Calculated properties

1. trigonal In₃Ga₅Se₅S₃ in P3m1, #156, at 2 GPa: r2SCAN+D3(BJ) volume per atom 23.8 Å^3/atom
2. Ba2SrInO in P4/mmm: HSEsol lowest optical phonon frequency at Γ (imaginary shown as negative) 54.71 cm⁻¹
3. FeV2Si2 in P4/mbm: PBEsol theoretical VBM–CBM gap 0.00 eV
4. orthorhombic Cu₂CdSnSeTe₃ in Aem2, #39: r2SCAN (remark: doubtful: the gap is so narrow that the bands may be crossed or inverted) theoretical VBM–CBM gap 0.07 eV
5. hexagonal diamond silicon in P6₃/mmc, #194: PBEsol (remark: doubtful: the gap is so narrow that the bands may be inverted) conduction-band effective mass 0.27 m₀ [measured: Si (phase not stated): electron mass = 0.19 m_e (light electrons (smaller of two masses))]
6. tetragonal Fe₂AgAl₃ in P4/mmm, #123: HSE06 lowest optical phonon frequency at Γ (imaginary shown as negative) -45.61 cm⁻¹
7. monoclinic ZnV₂S₆ in C2/m, #12: rev-vdW-DF2 crystallographic density D_x 3.817 g/cm^3, average nearest-neighbour interatomic distance 2.333 Å, cell parameter a 12.20 Å, cell parameter along the b axis 3.235 Å, unit-cell parameter c 8.115 Å, β angle of the conventional unit cell 102.2 deg
8. tetragonal CoPd₄Zn in P4/mmm, #123: r2SCAN (remark: doubtful: the cell isn't fully relaxed) N(E) within ~0.2 eV of E_F 0.653 states/eV per atom, spin polarization near the Fermi level -55.96 %, maximum spin magnetic moment on a single atom 2.318 Bohr magnetons, orbital moment of the most magnetic element 0.092 Bohr magnetons
9. monoclinic ZrPtS₄ in P2/m, #10, -1% uniaxial strain along [001]: TASK theoretical VBM–CBM gap 1.13 eV
10. tetragonal CdTa₂Mo in P4/mmm, #123, on the lattice of CdZr2Mo: LDA N(E) within ~0.2 eV of E_F 0.470 states/eV per atom
11. hexagonal zinc telluride (ZnTe) in P6₃/mmc, #194: TM theoretical VBM–CBM gap 0.00 eV [measured: ZnTe (cubic, F-43m): band gap = 2.26 eV (300 K)]
12. trigonal BaRuPtO₆ in P3̄1c, #163: TM N(E) within ~0.4 eV of E_F 0.356 states/eV per atom, spin polarization near the Fermi level 64.12 %, maximum spin magnetic moment on a single atom 1.341 Bohr magnetons
13. orthorhombic B₆NP₅ in Pmm2, #25, +1.5% biaxial strain in the (001) plane: DD-RSH-CAM theoretical min. direct gap 1.628 eV, median of the energy distribution of optical transitions 7.110 eV
14. MnCoGe in I4mm: WC N(E) within ~0.2 eV of E_F 0.747 states/eV per atom, ⟨v_F⟩ 2.762 10⁵ m/s, spin polarization near the Fermi level -14.02 %, maximum spin magnetic moment on a single atom 2.058 Bohr magnetons [measured: MnCoGe (hexagonal Ni2In-type, P63/mmc): ordered moment = 2.4 μB (for Mn, NMR)]
15. tetragonal FeCo₅Ga₄ in P4/mmm, #123, +1.6% biaxial strain in the (100) plane: PBEsol (remark: doubtful) strain energy E_s 3.851 meV atom⁻¹
16. Cu5Ni7 in P3m1: PBEsol volume per atom 10.8 Å^3/atom